We ran HSE06 on Cs2NaVClF5 (I4mm) (↑↓↑↓ spin stacking of (110) planes) and found that its calculated band gap is 3.66 eV. When C10H10Cl4N2Zn (P21/c) is calculated with r2SCAN+D3(BJ)-ATM, the volume is 12.3 Å³ per atom. Measurements on it find a volume of 12.59 Å³/atom (173 K, diffraction).